We ran DFT (LDA) on PbBaGe2 (space group C2/m) and found that its computed band gap E_g is 0.00 eV.
We ran DFT-HSE06 on hexagonal-diamond germanium(10-10) (10.4 Å slab, dangling bonds saturated with H) and found that its computed band gap E_g is 1.35 eV.
We ran HSE06@PBE on RbO3Cl (space group R3m) and found that its computed band gap E_g is 6.98 eV.
When CsI (space group Fm-3m) is calculated with SCAN, the computed band gap E_g is 4.51 eV. As measured, CsI (Pm-3m) has a band gap of 6.14 eV (at 9 K, by three-photon spectroscopy, on a single crystal).
We ran mBJ on Zn3WN4 (space group Pmn21) and found that its computed band gap E_g is 3.37 eV. As measured, it has a band gap of 4.0 eV (powder, diffuse reflectance).
We ran GW (G₀W₀@PBE) on aluminum arsenide and found that its computed band gap E_g is 1.92 eV. Experiment gives AlAs (F-43m) a band gap of 2.23 eV (4 K).
We ran DFT-PBEsol on NiFeV6 (space group Pm-3) and found that its computed band gap E_g is 0.00 eV.
When the (100) surface of SrRu2As2 (space group I4/mmm) (4.2 Å film) is calculated with DFT-r2SCAN (remark: doubtful: so small a gap may close between the k-points), the computed band gap E_g is 0.06 eV. Experiment gives bulk SrRu2As2 (I4/mmm) a band gap of 0 eV (a metal, no gap).
When GaInS2 (space group P-3m1) is calculated with HSE06@PBE, the computed band gap E_g is 1.71 eV.
When Sc6AlInN8 (space group Pm) is calculated with B3LYP, the computed band gap E_g is 2.11 eV.
When In2Ga4ScAlO12 (space group P1) is calculated with PBE0, the computed band gap E_g is 4.13 eV.
We ran PBE0@PBE on gallium(III) nitride(10-10) (8.4 Å thick layer) and found that its computed band gap E_g is 3.32 eV. Experimentally, bulk GaN (hexagonal, P63mc) has a band gap of 3.44 eV (298 K).
We ran HSE06@PBE on a film with its surfaces parallel to the (10-11) planes of LN (about 9 Å thick, with sulfur in place of the outermost oxygen) and found that its computed band gap E_g is 3.87 eV.
When ZnMg3Ge4O12 (space group C2) is calculated with HSE06@PBE, the computed band gap E_g is 4.28 eV.
We ran WC on AgAu2Pd3 (space group Amm2) and found that its computed band gap E_g is 0.00 eV.
We ran PBE+D3(BJ) on a nanosheet of In2SeS (space group Cm) (2 layers thick) and found that its computed band gap E_g is 1.69 eV.